## ordered Cd0.5Hg0.5S (No. 156), (11-20) slab, t_film = 8.3 Å
rev-vdW-DF2 results
calculated Eg^dir: 1.268 eV

## beta-germanium(IV) nitride (No. 176)
GLLB-SC results
calculated Eg^dir: 3.277 eV

## 2H-tin(IV) sulfide (No. 164), 2D slab, thickness of 3 layers
HSE06@PBE results
calculated Eg^dir: 2.521 eV
experiment: bulk SnS2 (P-3m1): smallest direct gap 2.88 eV (optical measurement)

## ordered Mg0.5Zn0.5Cl2 (No. 12), 2D slab, thickness of 2 layers
PBEsol+D3(BJ) results
calculated Eg^dir: 4.574 eV

## PbSSeZn (No. 156), (11-20) slab, t_film = 5.9 Å
DFT-HSE06 results
remark: doubtful: the cells may differ in a second way, such as a distortion that only some of them made, so their differences needn't come from the stated change
calculated Eg^dir: 2.399 eV

## ordered Ga0.25In0.75As (No. 160), (11-20) slab, t_film = 6.5 Å
HSE06+D3(BJ)-ATM results
calculated Eg^dir: 1.341 eV
experiment: bulk Ga0.25In0.75As (alloy, F-43m): band gap 0.57 eV (13 K, photoluminescence)

## AlAs3Ga2 (No. 44), (100) slab, t_film = 8.1 Å
HSE06@PBE results
calculated Eg^dir: 1.968 eV

## calcium hydride (CaH2) (No. 225), (110) slab, t_film = 22.8 Å
DFT-r2SCAN results
calculated Eg^dir: 0.748 eV

## aluminium tantalate (AlTaO4) (No. 109), (110) slab, t_film = 9.2 Å
rSCAN results
calculated Eg^dir: 3.494 eV

## KI, (001) film, about 11 Å thick, with Rb for the outermost K
DFT-PBEsol results
calculated Eg^dir: 3.875 eV

## Ge2SSnTe2 (No. 8), (010) slab, t_film = 6.3 Å
HSE06@PBE results
calculated Eg^dir: 1.192 eV

## rock-salt BaO (Fm-3m), (001) surface, 11.2 Å film
HSE06@PBE results
calculated Eg^dir: 3.457 eV
experiment: bulk BaO (NaCl type, Fm-3m): smallest direct gap 3.98 eV (single crystal, 2 K, direct gap at X point)

## MoSeTe (P63mc)
HSE06@PBE results
calculated Eg^dir: 1.774 eV

## ordered Ge0.25Si0.75 (No. 11), (010) slab, 7.8 Å thick hydrogen-passivated film
TPSS results
calculated Eg^dir: 2.075 eV

## ordered Sc0.75Ga0.25N (No. 139), (100) slab, t_film = 6.7 Å
DFT-HSE06 results
calculated Eg^dir: 2.161 eV

## Hf2S5Se3Zr2 (No. 8), 2D slab, thickness of 2 layers
PBE+D3(BJ) results
calculated Eg^dir: 0.598 eV

## S6Sn2Ti (No. 12), 2D slab, thickness of 2 layers
DFT (LDA) results
calculated Eg^dir: 0.793 eV

## zinc blende aluminium phosphide
DFT-HSE06 results
calculated Eg^dir: 4.205 eV
experiment: smallest direct gap 3.6 eV (cubic, 4.2 K, at Γ point)

## AlIn2Sb3 (No. 156), (11-20) slab, t_film = 6.8 Å
HSE06@PBE results
calculated Eg^dir: 0.972 eV

## Al2I2P2Zn (No. 42)
DFT (LDA) results
calculated Eg^dir: 1.252 eV

## SnGeSi4 (P3m1), (11-20) surface, 4.0 Å film, hydrogen-capped
HSE06@PBE results
calculated Eg^dir: 2.701 eV

## CaSSrTe (No. 160), (11-20) slab, t_film = 8.8 Å
PBE+D3(BJ) results
calculated Eg^dir: 2.026 eV

## indium(III) fluoride (InF3) (No. 167), (11-20) slab, t_film = 10.8 Å
DFT-PBEsol results
calculated Eg^dir: 2.976 eV
experiment: bulk InF3 (R-3c): band gap 8.2 eV

## InAlN2 (P3m1), (11-20) surface, 5.0 Å film
PBE0@PBE results
calculated Eg^dir: 2.516 eV
experiment: Al0.5In0.5N (alloy, wurtzite, P63mc): optical gap 2.56 eV (film, sputtered on sapphire, degenerate n-type 10^20-10^21 cm-3, Burstein-Moss shifted)